Computed values

- NbLaO$_{4}$ (#88), (001) biaxial strain, ε = +2%: PET-OMAD-S (machine-learned potential) volume 14.4 Å³/atom; vs measured: unstrained NbLaO4 (C2/c): volume = 13.95 Å³/atom (diffraction)
- NiPtMn$_{6}$N$_{2}$ (#123): PBEsol volume 10.1 Å³/atom